First-principles data

r2SCAN+U predicts that ilmenite-type ZnMnO3 has a calculated least direct gap of 2.14 eV.

r2SCAN+D4 predicts that trigonal hafnium oxysulfide (HfOS) (P3m1) has a formation energy of -2.63 eV per atom.

r2SCAN+rVV10 gives C3S2Cl4 (Cmcm) a formation energy of -0.07 eV per atom.

a Pourbaix diagram (r2SCAN+U, with tabulated energies of ions and oxides) gives rhombohedral cobalt(III) oxyhydroxide (CoO(OH)) (R3m) a largest share of its atoms other than O and H that dissolve or leave as gas at pH 14 from 0.6 to 1.5 V of 100 %, a volume of the solids with oxygen that it turns into where it is least stable at pH 14 from 0.6 to 1.5 V, over its own of 0.0 and a largest driving force to decompose in water at pH 14 from 0.6 to 1.5 V of 0.04 eV per atom.

r²SCAN gives rhombohedral YCoNi2 (R-3m) a volume of 14.3 Å³ per atom.

r²SCAN predicts that tetragonal Ni2Ir3Be (P4/mmm) has a largest atomic moment of 0.51 μB, a magnetisation of 0.00 T, a size of the spin polarisation at Fermi level of 0.0 % and a lead of parallel spins over the best other order of -6 meV per magnetic atom.

HSE gives orthorhombic CuSi2N3 (Imm2) a calculated band gap of 3.10 eV.

GGA-PBE gives tetragonal YFe4Al8 (I4/mmm) a formation energy of -0.43 eV per atom.

GGA-PBE gives A15 V3Rh a density of 7.80 g/cm³, a cohesive energy of 5.80 eV/atom and a states at Fermi level of 0.62 per eV per atom.

an optimally tuned hybrid (PBE-based, with a spin-orbit correction) predicts that orthorhombic CsNbMoO6 (Ima2) has a calculated excess of the least direct gap over the band gap, by the optimally tuned hybrid of 0.04 eV.

r²SCAN gives tetragonal Mn2Ni4AlGe (P4/mmm) a formation energy of -0.39 eV per atom.

r2SCAN+rVV10 gives orthorhombic Tl2Ag2SiS4 (Fddd) a density of 6.14 g/cm³, an energy above competing phases of -3 meV/atom and a cohesive energy of 3.64 eV/atom.

r²SCAN gives AgBaCuO4 (C2/m) a net magnetic moment of 0.00 μB per atom.

r²SCAN predicts that triclinic Gd2Th5O13 (P1) has a formation energy of -4.04 eV per atom.

In the lab, LaCuS2 (P21/c) shows a density of 5.3 g/cm³ (monoclinic, single crystal, X-ray density). GGA-PBE predicts that monoclinic LaCuS2 (P21/c) has a density of 5.28 g/cm³, an energy above competing phases of -31 meV/atom and a cohesive energy of 4.94 eV/atom.

Experimentally, Bi2Te2S (R-3m) has a volume of 32.29 Å³/atom (diffraction). r2SCAN+D4 predicts that tetradymite Bi2Te2S has a volume of 32.3 Å³ per atom.